At the WC level, paramelaconite (Cu4O3) shows a density of electronic states g(E) within roughly 0.4 eV on either side of the Fermi level of 0.475 states/eV per atom, an electron spin polarization in an energy window around E_F of 3.43 % and a largest single-site spin moment (m_max) of 0.191 μ_B. When it is measured, the ordered moment is 0.46 μB (for Cu, on Cu²⁺, the only magnetic site, by neutron diffraction, on a natural single crystal).